Formula; Space group; Case; observed; Theory; Remark; Result
molybdenum sulfide selenide (MoSeS); C2/m, no. 12; -1% biaxial strain in the (100) plane; -; r²SCAN+rVV10; -; harmonic mean of the directional hole effective masses 0.890 m₀
magnesium metasilicate (MgSiO₃); C2/m, no. 12; +2% biaxial strain in the (001) plane; -; DFT-LDA; doubtful; harmonic mean of the directional hole effective masses 5.931 m₀
Ba₃P₂TeZn; P4/mmm, no. 123; -; -; revTPSS; doubtful: the gap is so narrow that the bands may be inverted; harmonic mean of the directional hole effective masses 0.385 m₀
LaYAl2O6; R32; -2.4% biaxial strain in the (0001) plane; -; r2SCAN meta-GGA; doubtful; harmonic mean of the directional hole effective masses 1.652 m₀
AlBaLaO₆Ti; F4̄3m, no. 216; -; -; DFT (PBE); doubtful; harmonic mean of the directional hole effective masses 1.091 m₀
H2Mg2SiO5; Imm2; -1% biaxial strain in the (001) plane; -; SCAN; -; harmonic mean of the directional hole effective masses 5.786 m₀
Mo₂Se₃Te; P3m1, no. 156; -0.5% uniaxial strain along [11-20]; -; PBE+D3(BJ); -; "harmonic mean of the directional hole effective masses 1.201 m₀; strain energy 0.292 meV atom⁻¹; uniaxial stress (tension positive) -0.830 GPa"
Ag5PS4Cl2; Amm2; +0.8% biaxial strain in the (010) plane; -; GLLB-SC; -; harmonic mean of the directional hole effective masses 1.320 m₀
InN₃ScY; P3̄m1, no. 164; +2% biaxial strain in the (0001) plane; -; DFT (PBE); -; "harmonic mean of the directional hole effective masses 0.597 m₀; half-trace of the in-plane stress tensor (compression negative) 7.126 GPa"
AsMgO₆V; Cm, no. 8; at 1.5 GPa; -; DFT (PBEsol); doubtful; harmonic mean of the directional hole effective masses 2.802 m₀
AlGaIn₂S₆; P6̄m2, no. 187; at 3 GPa; -; DFT (PBEsol); -; harmonic mean of the directional hole effective masses 0.807 m₀
α-germanium telluride; -; -; hole mass = 0.3 m_e (2e+20 carriers per cm³, density-of-states), shear modulus = 23.4 GPa (ultrasonic pulse-echo time of flight), Young's modulus = 50.9 GPa (resonant ultrasound spectroscopy at room temperature); DFT (PBE); -; "harmonic mean of the directional hole effective masses 0.192 m₀; modulus of rigidity (Hill average) 24.55 GPa; VRH-averaged elastic modulus E 59.06 GPa; elastic constant C11 88.94 GPa; elastic constant C12 17.42 GPa"
LuGa2AlO6; Cm; -; -; SCAN; -; harmonic mean of the directional hole effective masses 0.965 m₀
AlInN₂; R3m, no. 160; -; -; DFT (PBEsol); -; harmonic mean of the directional hole effective masses 0.333 m₀
Sr2LaTaO6; Pmm2; at 2 GPa; -; mBJ; doubtful; harmonic mean of the directional hole effective masses 3.784 m₀
In3Ga5Se8; -; sheet, -1% biaxial strain in its plane; -; DFT (PBE); -; "harmonic mean of the directional hole effective masses 3.188 m₀; strain energy 1.655 meV atom⁻¹; mean normal membrane stress (tension positive) -0.788 N/m"